WSSe, 2D form, two layers, parallel, S over W
functional: PBE+D3(BJ)
remark: doubtful
electron affinity χ: 3.27 eV

Li3PSe2S2 (space group #42), 1 + 1 superlattice
functional: mBJ
remark: doubtful
directionally averaged hole effective mass (harmonic mean): 1.531 m₀

Rb4KNaAu2O2 (space group #123), 2 + 2 superlattice
functional: GGA-PBEsol
V/N: 29.6 Å3/atom

Ga2NP (space group #156)
functional: PET-MAD-S 1.6 (machine-learned potential)
V/N: 15.6 Å3/atom

CoNiSi2Ge2 (space group #160), 2 + 2 superlattice
functional: r²SCAN
remark: doubtful: the average over energy may be far from the value at the Fermi level itself, and can even change the other way
mean density of states in a window of roughly ±0.4 eV centred on EF: 0.229 states/eV per atom

diamond cubic Si (space group Fd-3m)
functional: GFN1-xTB (tight binding)
V/N: 22.0 Å3/atom
expt.: volume = 20.02 Å³/atom (298 K, diffraction)

CoPt (space group #129), 4 + 4 superlattice
functional: EAM (force field)
remark: doubtful: it relaxed to a cell whose proportions differ from the given one's by over 8%
V/N: 12.9 Å3/atom
expt.: CoPt (P4/mmm): volume = 13.34 Å³/atom (diffraction)

GaAlAsP (space group Pm), 3 + 3 superlattice
functional: GGA-PBEsol
computed band gap Eg: 1.11 eV

Li2F (space group #164)
functional: SCAN
remark: doubtful: it includes the strain energy of another functional's geometry
formation energy per atom: -2.03 eV per atom

Ti2SSe2Te (space group #6)
functional: rev-vdW-DF2
V/N: 22.7 Å3/atom

C15 HfZn2 (space group #227)
functional: LDA
computed band gap Eg: 0.00 eV
expt.: band gap = 0 eV (cubic Laves, MgCu2 type, a metal, no gap)

ordered InSb0.5As0.5 (space group #156), 3 + 3 superlattice
functional: GGA-PBE
V/N: 33.0 Å3/atom

ZrIn (space group #62)
functional: GGA-PBEsol
mean density of states in a window of roughly ±0.4 eV centred on EF: 0.733 states/eV per atom

Mn2Co2SbAs (space group #115), 2 + 2 superlattice
functional: GGA-PBE
V/N: 15.3 Å3/atom

ZrCl, sheet, two layers, turned 180°, Cl over Cl
functional: GGA-PBEsol
remark: doubtful
mean density of states in a window of roughly ±0.2 eV centred on EF: 0.251 states/eV per atom

Ti2TaNbMo4 (space group #10), 1 + 1 superlattice
functional: GGA-PBE
mean density of states in a window of roughly ±0.4 eV centred on EF: 1.046 states/eV per atom

NbWCN (space group #25)
functional: PET-OMAD-S (machine-learned potential)
formation energy per atom: -0.75 eV per atom

ZrTiCr2N4 (space group #123), 1 + 1 superlattice
functional: GGA-PBE
mean density of states in a window of roughly ±0.4 eV centred on EF: 0.380 states/eV per atom
spin polarisation in the vicinity of the Fermi level: 7.19 %
maximum local spin moment: 2.580 μB

SnGeS2Se2 (space group P3m1), 2 + 2 superlattice
functional: PET-MAD-S 1.6+D3(BJ) (machine-learned potential)
bulk modulus K: 38 GPa

CuAu-ordered AlGaN2 (space group P-4m2), 1 + 1 superlattice
functional: PBEsol+D3(BJ)
computed band gap Eg: 2.71 eV

MoSeTe, 2D form, two layers, turned 180°, Te over Mo
functional: PBE+D3(BJ)
remark: doubtful
ionization energy: 5.44 eV

MoTe2, 2D form
functional: r²SCAN+rVV10
ionization energy: 5.04 eV

Cd3ZnS2TeSe (space group #6), 1 + 1 superlattice
functional: WC
directionally averaged hole effective mass (harmonic mean): 0.199 m₀

SnPbSi2CGe3 (space group #25), 1 + 1 superlattice
functional: r²SCAN
mean density of states in a window of roughly ±0.4 eV centred on EF: 0.283 states/eV per atom

ZrS2, 2D form
functional: PBE+D3(BJ)
unit-cell parameter a: 3.642 Å
mean NN distance: 2.559 Å
thickness excluding van der Waals radii: 2.918 Å

ordered Sn0.5Ge0.5C (space group #186)
functional: GLLB-SC
electron band mass: 0.14 m₀

AuInSe2, 2D form, two layers, turned 180°, Au over Se
functional: LDA
remark: doubtful
work function φ: 4.74 eV

N-phase NaNbO3
functional: vdW-DF-C09
V/N: 11.9 Å3/atom
expt.: volume = 11.93 Å³/atom (84 K, diffraction)

MnP-type PdGe
functional: GGA-PBEsol
mean density of states in a window of roughly ±0.4 eV centred on EF: 0.279 states/eV per atom

BiSbSeTe2, 2D form, two layers, turned 180°, Te over Se
functional: r²SCAN+rVV10
remark: doubtful
ionization energy: 4.92 eV

Mg3Sb2As4 (space group P-43m)
functional: rVV10
mean density of states in a window of roughly ±0.4 eV centred on EF: 0.274 states/eV per atom

ZrMoN2 (space group P-6m2)
functional: r²SCAN
V/N: 12.8 Å3/atom